Computed values

B2 LuIr (space group Pm-3m) was studied in r2SCAN meta-GGA, where its V/N equals 18.6 Å^3/atom. When it is measured, the volume is 18.46 Å³/atom (diffraction). orthorhombic Al₂O₁₂W₃ was studied in HSEsol (remark: without LO-TO splitting), where its highest-frequency Γ mode without LO–TO splitting equals 1092 1/cm. vysotskite (PdS) (space group P4₂/m) was studied in HSE06 hybrid DFT, where its V/N equals 17.2 Å^3/atom. Measurements on PdS (P42/m) find a volume of 17.07 Å³/atom (diffraction). Within G0W0@HSE06, Ga₂S₄Sr (space group Fddd) (on the r2SCAN structure) is found to have a calculated E_gap of 4.89 eV. As measured, it has a band gap of 4.4 eV (orthorhombic). Within r²SCAN0, Reuss's bound, as under hydrostatic pressure, A-La₂O₃ is found to have a bulk modulus B of 121 GPa. Experimentally, it has a bulk modulus of 113 GPa (A-type hexagonal). Ca2CuO3 (space group Immm) was studied in rev-vdW-DF2, where its longitudinal sound velocity equals 6.98 km s⁻¹, its transverse acoustic velocity equals 3.96 km s⁻¹ and its Debye temperature θD equals 554 K. Measurements on Ca2CuO3 (Immm) find a Debye temperature of 513 K (polycrystal, calorimetric, heat capacity fit). B₆La (space group Pm-3m) was studied in LAK, where its C33 equals 486 GPa, its C44 equals 94.5 GPa and its C66 equals 94.5 GPa. Experiment gives it a C44 of 90.1 GPa (single crystal, 300 K, sound velocity). Li₂O₃Si (space group Cmc2₁) (on the r2SCAN structure) was studied in AFQMC, where its atomisation energy per atom equals 5.50 eV/atom. Within RPBE, long-period superstructure epsilon-Cu₃Sn is found to have a V/N of 15.1 Å^3/atom. Experiment gives Cu3Sn (Cmcm) a volume of 14.29 Å³/atom (293 K, diffraction). Within vdW-DF3-opt2, post-perovskite CaIrO₃ is found to have a V/N of 11.3 Å^3/atom. Experimentally, it has a volume of 11.29 Å³/atom (2 K, diffraction). CuIn₃K₂Se₆ (space group C2/c) was studied in PBE0, where its lattice parameter a equals 11.573 Å, its cell length b equals 11.597 Å, its lattice parameter c equals 21.586 Å and its β angle equals 97.74 °. Within optB88-vdW, Al₃CeNi₂ (space group P6/mmm) is found to have a longitudinal sound velocity of 5.98 km s⁻¹, a transverse acoustic velocity of 3.42 km s⁻¹ and a Debye temperature θD of 446 K. Within MS2, grossular garnet Al₂Ca₃O₁₂Si₃ is found to have a lattice parameter a of 11.836 Å. Experimentally, Al2Ca3O12Si3 (Ia-3d) has a = 11.851 Å (grossular, synthetic end member). Within PBE0, perovskite NdO₃Sc is found to have a C33 of 300 GPa, a C44 of 91.3 GPa and a C66 of 109 GPa. Within revPBE+D3, Ti2CS (space group P63/mmc) is found to have a C33 of 394 GPa, a C44 of 199 GPa and a C66 of 131 GPa. In₂Na₂S₆Si (space group Cc) was studied in rVV10, where its V/N equals 25.0 Å^3/atom. Experimentally, In2Na2S6Si (Cc) has a volume of 24.43 Å³/atom (293 K, diffraction).